1. Sc2GaN3 [I4/mmm], on the lattice of Sc2AlN3: TPSS hole mass (harmonic mean over directions) 0.348 m_e
2. NaCl (sodium chloride), -1.6% uniaxial strain along [110]: HSE06@PBE calculated smallest direct gap 6.473 eV [experiment: unstrained NaCl (Fm-3m): band gap = 8.5 eV]